Benchmark for C4H6FO6Tb (C2/m)

Volume. Calculations give 9.44 Å³/atom with r²SCAN+rVV10. Experiment gives 10.01 Å³/atom (293 K, diffraction).